NbWMoS6 in P3m1, +1.5% uniaxial strain along [11-20]
functional: rev-vdW-DF2
electronic density of states near the Fermi level (within about 0.2 eV): 0.304 states/eV per atom

Mo2Ta2CN3 in P3m1, -0.5% uniaxial strain along [0001]
functional: PBEsol
electronic density of states near the Fermi level (within about 0.2 eV): 0.311 states/eV per atom
E(ε) − E(0): 0.618 meV per atom
uniaxial stress (tension positive): -3.647 GPa

Co6Pt2Fe in C2/m
functional: HSE06
electronic density of states near the Fermi level (within about 0.2 eV): 0.323 states/eV per atom
spin polarisation in the vicinity of the Fermi level: -27.31 %
largest atomic spin magnetic moment: 3.272 Bohr magnetons

CoAlNbTi3 in Amm2
functional: r2SCAN
ΔEf: -0.20 eV per atom

TaVCo2 in P21/m, at 12 GPa
functional: PBEsol
atomic volume: 12.1 Å³/atom

rock-salt yttrium monosulfide in Fm-3m
functional: HSE06
electronic density of states near the Fermi level (within about 0.2 eV): 0.379 states/eV per atom
Fermi velocity averaged over the Fermi surface: 10.46 10⁵ m/s

In2Ag2MgSr in P-3m1, +1% biaxial strain in the (0001) plane
functional: HSE12s
atomic volume: 25.7 Å³/atom

VMgN2 in P6_3/mmc
functional: r2SCAN
total magnetic moment per atom: 0.23 μ_B/atom

Ba4O3 in R-3m, at 2 GPa
functional: SCAN+rVV10
electronic density of states near the Fermi level (within about 0.2 eV): 0.352 states/eV per atom

B13C2 in R-3m
functional: PET-MAD-S 1.6 (machine-learned potential)
C44: 82.31 GPa
Poisson's ratio (Voigt–Reuss–Hill average): 0.238
longitudinal wave velocity of the polycrystalline aggregate: 11.68 km/s
transverse elastic wave velocity in the polycrystal: 6.846 km/s
Debye temperature from elastic wave velocities: 1158 K

RhFe4Ti5 in P4/mmm
functional: AM05
total magnetic moment per atom: 0.02 μ_B/atom

In2Sr2Se5 in Ima2
functional: r2SCAN
atomic volume: 29.8 Å³/atom

VRu2Ga in Pm-3m
functional: r2SCAN
ΔEf: -0.51 eV per atom

Sn2CsBr5 in I4/mcm, +1.5% uniaxial strain along [110]
functional: r2SCAN
remark: doubtful
directional harmonic mean hole mass ⟨1/mh*⟩⁻¹: 1.920 mₑ

GaFe4 in I4/m
functional: N12
electronic density of states near the Fermi level (within about 0.2 eV): 0.869 states/eV per atom
spin polarisation in the vicinity of the Fermi level: -25.71 %
largest atomic spin magnetic moment: 2.147 Bohr magnetons

NiV8 in I4/mmm
functional: BLYP
electronic density of states near the Fermi level (within about 0.2 eV): 1.062 states/eV per atom

SnZrMg2O6 in R3
functional: AM05
ΔEf: -2.57 eV per atom

CuAlTe2 in I-42d, -2.25% uniaxial strain along [001]
functional: PBEsol
directional harmonic mean hole mass ⟨1/mh*⟩⁻¹: 0.235 mₑ
E(ε) − E(0): 1.874 meV per atom
uniaxial stress (tension positive): -0.951 GPa

WSc6O12 in R-3, -1.2% biaxial strain in the (0001) plane
functional: PET-OMAD-S+D3(BJ) (machine-learned potential)
E(ε) − E(0): 3.410 meV per atom
direction-averaged in-plane stress σip (positive for tension): -4.247 GPa

MoNa2F6 in P-31m
functional: LDA
remark: doubtful: it includes the strain energy of another functional's geometry
ΔEf: -3.00 eV per atom

PdNb2Ta8 in C2/m
functional: LDA (VWN)
electronic density of states near the Fermi level (within about 0.4 eV): 0.986 states/eV per atom

CdPb3S4 in P4/mmm, P4mm order
functional: vdW-DF-C09
remark: doubtful: it includes the strain energy of another functional's geometry
relative energy E_rel (reference: P4/mmm ordering): -0.030 meV per atom

SnCu2Sb in P-6m2
functional: OFR2
remark: doubtful
Fermi velocity averaged over the Fermi surface: 8.363 10⁵ m/s

C16H4Cl4N4 in P-1, at 1 GPa
functional: r2SCAN+D3(BJ)
atomic volume: 11.7 Å³/atom
measured: C16H4Cl4N4 (P-1) at ambient pressure: volume = 12.89 Å³/atom (296 K, diffraction)